{"compound": "ordered Zr0.5Ti0.5Ge", "space_group": "R-3m", "method": "DFT-LDA", "volume [Å³ per atom]": 18}
{"compound": "CdZn2Te3", "space_group": "I-4m2", "method": "GGA-PBE", "volume [Å³ per atom]": 32}
{"compound": "In3GaTe2Se2", "space_group": "P3m1", "system": "+1% biaxial strain in the (0001) plane", "method": "PET-OMAD-S+D3(BJ) (machine-learned potential)", "volume [Å³ per atom]": 29}
{"compound": "ScGe2NbO6", "space_group": "Amm2", "system": "-3% biaxial strain in the (001) plane", "method": "GGA-PBEsol", "volume [Å³ per atom]": 13}
{"compound": "SrPbTi2O6", "space_group": "P4/mmm", "system": "-3% uniaxial strain along [001]", "method": "PET-MAD-S 1.6 (machine-learned potential)", "volume [Å³ per atom]": 12}
{"compound": "CrFeB2", "space_group": "I41md", "method": "SevenNet-l3i5 (machine-learned potential)", "volume [Å³ per atom]": 8}
{"compound": "MgO", "space_group": "P63mc", "method": "GGA-PBE", "volume [Å³ per atom]": 12, "experimental value": "MgO (Fm-3m): volume 9.28 Å³/atom (77 K, diffraction)"}
{"compound": "omega-phase Nb", "method": "GGA-PBE", "volume [Å³ per atom]": 18, "experimental value": "Nb (Im-3m): volume 17.98 Å³/atom (diffraction)"}
{"compound": "MgCdZn2S4", "space_group": "Pm", "system": "-1.5% biaxial strain in the (001) plane", "method": "PET-MAD-S 1.6 (machine-learned potential)", "volume [Å³ per atom]": 21}
{"compound": "ScFePd", "space_group": "Imma", "method": "GGA-PBE", "volume [Å³ per atom]": 16}
{"compound": "BeCl2", "space_group": "P-3m1", "system": "-1.6% uniaxial strain along [1-100]", "method": "PBE+D3(BJ)", "volume [Å³ per atom]": 17, "experimental value": "unstrained BeCl2 (Ibam): volume 22.58 Å³/atom (diffraction)"}
{"compound": "chalcopyrite MgSiAs2", "method": "CHGNet 0.3.0 (machine-learned potential)", "volume [Å³ per atom]": 24}
{"compound": "CrCl2", "space_group": "Pnn2", "method": "SevenNet-l3i5 (machine-learned potential)", "remark": "doubtful: it relaxed to a cell whose proportions differ from the given one's by over 8%", "volume [Å³ per atom]": 25, "experimental value": "CrCl2 (Pnnm): volume 23.00 Å³/atom (diffraction)"}
{"compound": "NaCl-type YSe", "method": "SCAN", "volume [Å³ per atom]": 24, "experimental value": "volume 23.76 Å³/atom (diffraction)"}
{"compound": "WHfO4", "space_group": "Cmmm", "method": "GGA-PBE", "volume [Å³ per atom]": 12}
{"compound": "InGa2Al2Sb5", "space_group": "Imm2", "system": "+1% biaxial strain in the (100) plane", "method": "GGA-PBEsol", "volume [Å³ per atom]": 30}
{"compound": "Ti2CuAl", "space_group": "Cmmm", "method": "EAM (force field)", "volume [Å³ per atom]": 16}
{"compound": "Cd3S2Se", "space_group": "C2/m", "system": "-2.4% biaxial strain in the (001) plane", "method": "PET-MAD-S 1.6 (machine-learned potential)", "volume [Å³ per atom]": 21}
{"compound": "ordered Cd0.125Zn0.875Te", "space_group": "R3m", "system": "-1% biaxial strain in the (0001) plane", "method": "bond-order (force field)", "volume [Å³ per atom]": 28}
{"compound": "NiTi", "space_group": "P4/mmm", "method": "DFT-LDA", "volume [Å³ per atom]": 12, "experimental value": "NiTi (P21/m): volume 13.73 Å³/atom (diffraction)"}
{"compound": "Nb2W3", "space_group": "Fmmm", "method": "AM05", "volume [Å³ per atom]": 16}
{"compound": "MgZnO2", "space_group": "P-4m2", "system": "+1% biaxial strain in the (001) plane", "method": "PET-MAD-S 1.6 (machine-learned potential)", "volume [Å³ per atom]": 12}
{"compound": "RuCo3Si8", "space_group": "R-3m", "method": "GGA-PBE", "volume [Å³ per atom]": 13}
{"compound": "L10 NiFe", "space_group": "P4/mmm", "method": "EAM (force field)", "volume [Å³ per atom]": 10, "experimental value": "volume 11.49 Å³/atom (diffraction)"}
{"compound": "PbSn", "space_group": "Pm-3m", "method": "r²SCAN+rVV10", "volume [Å³ per atom]": 29}
{"compound": "ordered InP0.5As0.5", "space_group": "P-4m2", "system": "+2.25% biaxial strain in the (001) plane", "method": "DFT-LDA", "volume [Å³ per atom]": 27}
{"compound": "Li5Mn3Si2O10", "space_group": "P1", "method": "PBE+U", "volume [Å³ per atom]": 9}
{"compound": "RuIr", "space_group": "P4/mmm", "method": "SevenNet-l3i5 (machine-learned potential)", "volume [Å³ per atom]": 14}
{"compound": "ErNbC2", "space_group": "R-3m", "method": "GGA-PBEsol", "volume [Å³ per atom]": 12}
{"compound": "Ga2BAs3", "space_group": "P3m1", "method": "GGA-PBEsol", "volume [Å³ per atom]": 20}
{"compound": "NaLiAs2F12", "space_group": "R-3m", "method": "PET-MAD-S 1.6 (machine-learned potential)", "volume [Å³ per atom]": 15}
{"compound": "Ga4TeSeS2", "space_group": "Ama2", "method": "MACE-MPA-0 (machine-learned potential)", "volume [Å³ per atom]": 25}